{"compound": "BaMgF2", "space_group": "R-3m, rhombohedral", "method": "HSE", "remark": "doubtful: it includes the strain energy of another functional's geometry", "formation energy per atom [eV atom⁻¹]": -2.8}
{"compound": "Fe7Sn", "space_group": "I4/mmm, tetragonal", "method": "GGA-PBEsol", "formation energy per atom [eV atom⁻¹]": 0.0}
{"compound": "La4IrO7", "space_group": "C2/m", "method": "SevenNet-0 (machine-learned potential)", "formation energy per atom [eV atom⁻¹]": -2.9}
{"compound": "Sc4InC2Pb", "space_group": "P-6m2, hexagonal", "method": "DFT-LDA", "remark": "doubtful: it includes the strain energy of another functional's geometry", "formation energy per atom [eV atom⁻¹]": -0.7}
{"compound": "Ga3Al5As3Sb5", "space_group": "R3m", "method": "r²SCAN", "formation energy per atom [eV atom⁻¹]": -0.3}
{"compound": "CoPtPdCu", "space_group": "F-43m, cubic", "method": "MACE-MPA-0 (machine-learned potential)", "formation energy per atom [eV atom⁻¹]": 0.0}
{"compound": "PbTaNO2", "space_group": "P4mm, tetragonal", "method": "r²SCAN", "formation energy per atom [eV atom⁻¹]": -1.8}
{"compound": "CsLiIn4Bi2", "space_group": "P3m1, trigonal", "method": "optPBE-vdW", "remark": "doubtful: it includes the strain energy of another functional's geometry", "formation energy per atom [eV atom⁻¹]": -0.1}
{"compound": "CuFeS2", "space_group": "P-4m2, tetragonal", "lab value": "CuFeS2 (chalcopyrite, I-42d): formation enthalpy -194.9 kJ/mol, or -0.505 eV/atom (298 K)", "method": "r²SCAN", "remark": "doubtful", "formation energy per atom [eV atom⁻¹]": -0.2}
{"compound": "MoW2Se4Te2", "space_group": "P3m1, trigonal", "method": "HSE", "remark": "doubtful: it includes the strain energy of another functional's geometry", "formation energy per atom [eV atom⁻¹]": -0.5}
{"compound": "Pb2Sn2CdS5", "space_group": "R3m", "method": "MACE-MPA-0 (machine-learned potential)", "formation energy per atom [eV atom⁻¹]": -0.5}
{"compound": "AgFeRh4Al2", "space_group": "P4/mmm, tetragonal", "method": "DFT-LDA", "remark": "doubtful: it includes the strain energy of another functional's geometry", "formation energy per atom [eV atom⁻¹]": -0.5}
{"compound": "HgVF5", "space_group": "C2/c", "method": "PBE+U", "formation energy per atom [eV atom⁻¹]": -2.6}
{"compound": "Au3BiS4", "space_group": "C2/m, monoclinic", "method": "PET-OMAD-S (machine-learned potential)", "formation energy per atom [eV atom⁻¹]": -0.1}
{"compound": "TiZnGa", "space_group": "P63/mmc", "method": "DFT-LDA", "formation energy per atom [eV atom⁻¹]": -0.4}
{"compound": "HfCu4Zn", "space_group": "F-43m, cubic", "method": "PET-OMat-S (machine-learned potential)", "formation energy per atom [eV atom⁻¹]": -0.1}
{"compound": "cuprokalininite (CuCr2S4)", "system": "relaxed from I41/amd", "method": "SCAN", "remark": "doubtful: it includes the strain energy of another functional's geometry", "formation energy per atom [eV atom⁻¹]": -0.9}
{"compound": "TaRh2Al", "space_group": "P4/mmm, tetragonal", "method": "PET-MAD-S 1.6 (machine-learned potential)", "formation energy per atom [eV atom⁻¹]": -0.8}
{"compound": "cubic RbCdCl3", "space_group": "Pm-3m", "lab value": "RbCdCl3 (Pnma): formation enthalpy -856.3 kJ/mol (by solution calorimetry)", "method": "DFT-LDA", "remark": "doubtful: it includes the strain energy of another functional's geometry", "formation energy per atom [eV atom⁻¹]": -1.6}
{"compound": "B7P2AsSb4", "space_group": "R3m, rhombohedral", "method": "MS1", "remark": "doubtful: it includes the strain energy of another functional's geometry", "formation energy per atom [eV atom⁻¹]": 0.2}
{"compound": "IrCoCu2Al6", "space_group": "P-3m1, trigonal", "system": "P-3m1 ordered phase, 33% dissimilar pairs", "method": "GGA-PBEsol", "formation energy per atom [eV atom⁻¹]": -0.5}
{"compound": "FeZn2Al3Ga3", "space_group": "P-62m", "method": "GGA-PBEsol", "formation energy per atom [eV atom⁻¹]": -0.1}
{"compound": "Ta3WB4", "space_group": "P-1, triclinic", "method": "r²SCAN", "formation energy per atom [eV atom⁻¹]": -0.7}
{"compound": "Mg6ZnAl", "space_group": "P4/mmm, tetragonal", "method": "PET-OMAD-S (machine-learned potential)", "formation energy per atom [eV atom⁻¹]": 0.0}